Simulation summary

## Nb1 O4 Y1 in P2/c, at 7.5 GPa
DFT-HSE06 results
theoretical energy gap: 5.02 eV
experimental value: Nb1 O4 Y1 (monoclinic fergusonite, C2/c) at ambient pressure: band gap 4.55 eV (powder, UV-vis diffuse reflectance)

## Mn1 O1 in Cmc2_1
TASK results
theoretical energy gap: 1.75 eV
experimental value: Mn1 O1 (Fm-3m): band gap 3.6 eV (298 K)